At the PBEsol level, RuTlF6 (ruthenium thallium fluoride) (R-3m) shows a Hill-averaged shear modulus G_H of 6.49 GPa, a Hill Young's modulus E_H of 17.30 GPa, a C11 of 28.03 GPa, a C12 of 14.33 GPa, a C13 of 9.23 GPa and a C33 of 32.85 GPa.
At the HSE06 level, the (100) surface of BaIn2Te4 (I422) (8.5 Å film) shows a calculated band gap of 2.3 eV.
According to r²SCAN, a substitutional Ta impurity at the Ti site (site 2 of 3) in intermetallic Ti5In6 (C2/m) (substitution level 1/15) has a near-Fermi-level density of states (DOS, window half-width ≈ 0.4 eV) of 0.733 states/eV per atom.
At the PET-OMat-S+D3(BJ) (machine-learned potential) level, ZrW2O8 (P-3m1) (remark: doubtful: the cell is unstable against strain in DFT) shows a C44 of 7.96 GPa and a Poisson's ratio from the Hill-averaged bulk and shear moduli of 0.407.
According to LDA, ordered AlAs0.6Sb0.4 (R3m) has a conduction-band effective mass of 0.09 m_e.
At the PBEsol level, the intermetallic Co4NiAl5(110) surface (P4/mmm) (film 4.0 angstroms in thickness) shows a surface energy per unit area of 2.4 J m⁻².
At the r²SCAN level, Na substituting for Pb (site 5 of 5) in Pb5Sn2Se2Te5 (Cm) (1 in 15) shows a substitution energy of -0.7 eV.
At the SOGGA level, the intermetallic Mg5PdAg4(101) surface (P4/mmm) (film 12.7 angstroms in thickness) shows a workfunction of 3.7 eV.
According to HSE06, PtNi2B (platinum nickel boride) (Cmcm) has a calculated band gap of 0.0 eV.
At the v2-sregTM level, TiS2 (titanium sulfide) (R3m) shows a calculated band gap of 0.0 eV. Experimentally, TiS2 (C6 (CdI2 type), P-3m1) has an optical gap of 0.7 eV (298 K, near-stoichiometric, slightly Ti-rich).
At the optB88-vdW level, a substitutional Zn impurity at the Ni site in intermetallic Cr3Ni (Pm-3n) (substitution level 1/8) shows a near-Fermi-level density of states (DOS, window half-width ≈ 0.4 eV) of 1.341 states/eV per atom.
At the LDA level, a neutral B-site vacancy in YZrB4 (yttrium zirconium boride) (P6/mmm) (24-atom simulation cell) shows a near-Fermi-level density of states (DOS, window half-width ≈ 0.4 eV) of 0.294 states/eV per atom.
At the r²SCAN level, the ScSeS(001) surface (C2/m) (film 15.1 angstroms in thickness) shows an electron affinity of 4.3 eV.
At the PBEsol level, N substituting for C (site 4 of 4) in Ta7NbC4 (P3m1) (1 in 16) (remark: doubtful) shows a substitution energy of -1.0 eV.
According to rVV10, an atomically thin sheet of Na2H6PtO6 (P-3) (1L) has an ionization energy of 5.1 eV.
According to HSE06, a neutral W-site vacancy in intermetallic WPd2 (Immm) (Pd-rich limit, 27-atom supercell) (remark: doubtful: it includes the strain energy of another functional's geometry) has a defect formation enthalpy ΔH_f of 1.5 eV.
According to PBEsol, the (10-10) face of TaMoN2 (tantalum molybdenum nitride) (P-3m1) (film 12.4 angstroms in thickness) has a surface energy per unit area of 2.3 J m⁻².
According to r²SCAN-L, the (110) face of Au3Ge2 (gold germanide) (P-1) (film 8.9 angstroms in thickness) (remark: doubtful: it includes the strain energy of another functional's geometry) has a surface energy per unit area of 0.5 J m⁻².
According to HISS+SOC, an atomically thin sheet of MoTe2 (molybdenum telluride) (P-6m2) (3-layer-thick film) has a calculated band gap of 1.1 eV. Measurements on MoTe2 (P63/mmc) find an optical gap of 1.15 eV (film, 2 layers, 2 K, photoluminescence).
At the PET-OMat-S (machine-learned potential) level, Cd2Mn3O8 (C2/m) (remark: not the ground state) shows a volume per atom of 12 Å³/atom. Experimentally, it has a volume of 11.22 Å³/atom (diffraction).
At the SG4 level, the intermetallic Ta4W3Mo4(100) surface (C2/m) (film 14.3 angstroms in thickness) (remark: doubtful: it includes the strain energy of another functional's geometry) shows a surface energy per unit area of 3.5 J m⁻².
At the TPSS level, an atomically thin sheet of GaSe2 (gallium selenide) (P-1) (4-layer-thick film) shows an ionization energy of 4.7 eV.
According to PBEsol, the (001) face of TlMnCl3 (thallium manganese chloride) (Pnma) (film 21.7 angstroms in thickness) has an electron affinity of 3.7 eV.
According to PBEsol, a substitutional Fe impurity at the Al site in sodalite-type Ca4Al6O13 (substitution level 1/12) (remark: doubtful: two programs disagree under PBEsol) has a substitution energy of 5.0 eV.